Computed values

Formula, Space group, Case, Method, Result, lab value
CrB-type zirconium monosilicide, -, -, r²SCAN, lattice parameter a 3.770 Å; cell parameter along the b axis 9.943 Å; lattice parameter c 3.760 Å, "a = 3.752, b = 9.9, c = 3.749 Å (powder, Debye-Scherrer X-ray diffraction, on the paper's own axes)"
hexagonal InGaO3, P63/mmc, "Cu substitutional on Ga, 1 in 6", r²SCAN, lattice parameter a 3.349 Å; lattice parameter c 11.90 Å; average of the 5 shortest interatomic distances from the doping site 1.942 Å; relative change in mean atomic volume -0.231 %, -
tetragonal zirconium dioxide, -, "Cd substitutional on Zr, 1 in 16", r²SCAN, lattice parameter a 3.616 Å; lattice parameter c 5.227 Å; average of the 4 shortest interatomic distances from the doping site 2.190 Å; relative change in mean atomic volume 0.805 %, -
Sc2BiS, Pmmn, -, r²SCAN, lattice parameter a 3.926 Å; cell parameter along the b axis 6.561 Å; lattice parameter c 7.006 Å; crystal density 6.090 g/cm³; avg. NN distance rNN 2.728 Å; average distance from Bi to its 6 nearest neighbors 2.974 Å, -
pyrite-type GeN2, -, "Ag substitutional on Ge, 1 in 16", r²SCAN, lattice parameter a 4.708 Å; average of the 6 shortest interatomic distances from the doping site 2.128 Å; relative change in mean atomic volume 1.630 %, -
Sn5Ge6Si5, P3m1, -, r²SCAN, lattice parameter a 4.138 Å; lattice parameter c 27.47 Å, -
lanthanum fluorosulfide, P4/nmm, "Br substitutional on F, 25% Br", HSE06, lattice parameter a 4.152 Å; lattice parameter c 7.275 Å; average of the 12 shortest interatomic distances from the doping site 3.041 Å; relative change in mean atomic volume 10.06 %, -
Y4AsSe3, Cmmm, "S substituting for Se (site 1 of 2), 1 in 12", r²SCAN, lattice parameter a 8.153 Å; cell parameter along the b axis 11.53 Å; lattice parameter c 4.078 Å; average of the 6 shortest interatomic distances from the doping site 2.886 Å; relative change in mean atomic volume -0.814 %, -
SrHfIr2Al, I-4m2, -, r²SCAN, lattice parameter a 4.272 Å; lattice parameter c 11.38 Å, -
cubic perovskite BaNbO3, -, "Zr substitutional on Nb, 25% Zr", r²SCAN, lattice parameter a 4.126 Å; average of the 6 shortest interatomic distances from the doping site 2.100 Å; relative change in mean atomic volume 1.903 %, -
ordered InP0.5As0.5, P4/mmm, "Sb substitutional on As, 1 in 8", r²SCAN, lattice parameter a 3.972 Å; lattice parameter c 5.629 Å; average of the 6 shortest interatomic distances from the doping site 2.911 Å; relative change in mean atomic volume 1.732 %, -
Mg3Cd3Zn2Se8, P-4, -, r²SCAN, lattice parameter a 5.943 Å; lattice parameter c 11.90 Å, -